Calculations on Ni4AgPdSn8 (space group C2/m) with PBEsol yield a V/N of 19.1 Å³/atom.
Calculations on SrCaAg (space group C2/m) with PBEsol yield a V/N of 33.6 Å³/atom.
Calculations on Bi3 O2 S4 Sb1 (space group Cm, No. 8) with PBEsol yield a V/N of 21.7 Å³/atom.
With HSE06, we obtain for Ca1 O1 S1 (space group Imm2, No. 44) a V/N of 18.3 Å³/atom.
Calculations on MgAu2ZnAl (space group P3m1) with PBEsol yield a V/N of 17.8 Å³/atom.
Calculations on ZnAs2 (zinc diarsenide) (space group P43212, No. 96) with HSE06 yield a V/N of 23.7 Å³/atom. In the lab, ZnAs2 (P21/c) shows a volume of 23.29 Å³/atom (diffraction).
With PBEsol, we obtain for LiAgCu4Ga2S8 (space group Amm2) a V/N of 18.5 Å³/atom.
Calculations on Al5 Cu3 (space group C2/m, No. 12) with PET-OMat-S (machine-learned potential) yield a V/N of 14.3 Å³/atom.
Calculations on Pt1 Sc1 Zn1 (space group P-62m, No. 189) with HSE06 yield a V/N of 17.5 Å³/atom.
Calculations on ZrIrSb (space group P-42m) with HSE06 yield a V/N of 21.4 Å³/atom.
Calculations on As1 Ge1 Mg1 P1 (space group I212121, No. 24) with MS2 yield a V/N of 23.3 Å³/atom.
With SevenNet-l3i5 (machine-learned potential), we obtain for Ag3 W5 (space group Immm, No. 71) (remark: doubtful: it relaxed to a cell whose proportions differ from the given one's by over 8%) a V/N of 16.8 Å³/atom.
Calculations on Ga3 Pt1 Sn2 Y3 (space group P-62m, No. 189) with r²SCAN yield a V/N of 22.2 Å³/atom.
With PBEsol, we obtain for P8 Sc3 Y5 (space group R-3m, No. 166) a V/N of 20.5 Å³/atom.
Calculations on ordered HfCuGe0.5Si0.5Sb (space group P-4m2, No. 115) with r²SCAN yield a V/N of 18.3 Å³/atom.
Calculations on Co1 Fe1 (space group Pmma, No. 51) with PBEsol yield a V/N of 10.0 Å³/atom. Experimentally, Co1 Fe1 (Pm-3m) has a volume of 11.66 Å³/atom (diffraction).
Calculations on O11 Sr4 Ti4 (space group Pmm2, No. 25) with r²SCAN yield a V/N of 12.6 Å³/atom.
Calculations on α-zirconium nitride chloride with r²SCAN+D3(BJ) yield a V/N of 19.7 Å³/atom. When ZrNCl (R-3m) is measured, the volume is 17.29 Å³/atom (diffraction).
With r²SCAN, we obtain for Zn2SnSe2S2 (space group P2) a V/N of 23.9 Å³/atom.
With r²SCAN, we obtain for Au2 Ga1 Mg3 Y3 (space group P-62m, No. 189) a V/N of 22.7 Å³/atom.
Calculations on ordered RbLiZnTe1.5S0.5 (space group C2, No. 5) with r²SCAN yield a V/N of 28.1 Å³/atom.
Calculations on ordered Al0.1In0.3Ga0.6P (space group P1, No. 1) with MACE-MPA-0+D3(BJ) (machine-learned potential) yield a V/N of 21.9 Å³/atom.
Calculations on Al1 In1 Se5 (space group Cc, No. 9) with HSE06+D3 yield a V/N of 27.3 Å³/atom.
Calculations on CoAl5 (space group P-3m1) with PET-OMat-S (machine-learned potential) yield a V/N of 15.0 Å³/atom.
With r²SCAN, we obtain for Ir1 O4 Ru1 (space group I41md, No. 109) a V/N of 10.5 Å³/atom.
With vdW-DF2, we obtain for LaTaO4 (lanthanum tantalate) (space group I41/a, No. 88) a V/N of 15.3 Å³/atom. In experiments on LaTaO4 (Cmc21), the volume is 13.72 Å³/atom (diffraction).
With PET-OMat-S+D3(BJ) (machine-learned potential), we obtain for Ag2Al2TeSe3 (space group Fmm2) a V/N of 25.5 Å³/atom.
Calculations on Hf1 N3 Y2 (space group I4/mmm, No. 139) with r²SCAN yield a V/N of 13.5 Å³/atom.
Calculations on YbCu2 (space group I41/amd) with PBEsol yield a V/N of 15.5 Å³/atom. As measured, YbCu2 (Imma) has a volume of 18.22 Å³/atom (diffraction).
Calculations on Pd3Ag4 (space group Immm) with r²SCAN+D3(BJ)-ATM yield a V/N of 16.0 Å³/atom.
With r²SCAN, we obtain for Ga4 Tb1 Ti2 (space group I4/mmm, No. 139) (remark: doubtful) a V/N of 17.7 Å³/atom.
With PBEsol, we obtain for RbCuMnTe2 (space group F222) a V/N of 27.6 Å³/atom.